Benchmark for LiMnO4 (Cmcm)

Volume: calculated: r2SCAN+U 11.88 Å³/atom; r2SCAN+rVV10 11.47 Å³/atom; the RPA on the volume (on PBEsol's orbitals) 12.31 Å³/atom; PET-OMat-S (machine-learned potential) 12.99 Å³/atom; r2SCAN 11.88 Å³/atom; PBEsol 11.94 Å³/atom; BLYP 13.41 Å³/atom; PBE 13.01 Å³/atom; HSE06 12.48 Å³/atom | expt.: 12.27 Å³/atom (diffraction)